Computed values

Formula, Symmetry, Case, expt., Method, Remark, net spin moment [μB per atom]
Co2NiMn, I4/mmm, -, -, revPBE, -, 1.74
Co6IrNi, P-6m2, -, -, PBEsol, -, 1.30
VO2Br, P4/mmm, on the lattice of TaO2Br, -, PBE, -, 0.01
SrCdVO4, I4mm, -, -, PBE, -, 0.12
Mn3CuO4, R-3m, -, -, PBE, -, 1.66
TlCuMnO2, Pnma, -, -, PBE+U, -, 0.00
VWS4, P-6m2, -, -, SCAN, -, 0.15
CoPdF4, Cmmm, +0.5% equibiaxial strain in (001), -, PBE, -, 0.20
FeCl2, C2/m, -1.5% biaxial strain in the (001) plane, "unstrained FeCl2 (R-3m): saturation moment per atom 1.467 μB (single crystal, in a saturating field, 4.2 K, saturation magnetisation above the metamagnetic transition)", rev-vdW-DF2, not the ground state, 0.00
ordered CuMnAs0.5Sb0.5, P4mm, -2.4% [001] uniaxial strain, -, LDA, not the ground state, 1.27
Ca2TiMnO6, P4/mmm, -, -, revPBE, not the ground state, 0.30
TiCrC2, P4/mmm, keeping the TiNbC2 lattice, -, WC, -, 0.41
Zn2MnO4, P4122, -, -, r2SCAN, -, 0.43
K2Co3ZrF12, R-3m, -, -, PBE+U, -, 0.17
AgCrSeTe, R3m, at 2 GPa, -, PBEsol, -, 0.75
Mo3FeN4, P2/m, -, -, PBEsol, -, 0.33
beta-cobalt, -, -, "saturation moment per atom 1.7 μB (fcc, approximate value)", r2SCAN, -, 1.84
C1b MnPtSb, -, -, "saturation moment per atom 1.3 μB (C1b, approximate value)", optB86b-vdW, -, 1.34
RbFeB3O6, P-1, -, -, r2SCAN, -, 0.36
MnFeCoAl, F-43m, -, "saturation moment per atom 0.775 μB (5 K, SQUID magnetometry)", RPBE, -, 0.75
MnP-type iron monophosphide, -, "under biaxial strain of +2% in the (001) plane, other dimensions fixed", -, PBEsol, not the ground state, 0.20
KLiMn3O6, C2, at 8 GPa, -, PBEsol, -, 0.27
ordered Mg0.5Zn0.5FeF5, C2, -, -, PBEsol, not the ground state, 0.71
MnAl, Pm-3m, -, -, PBE, -, 0.93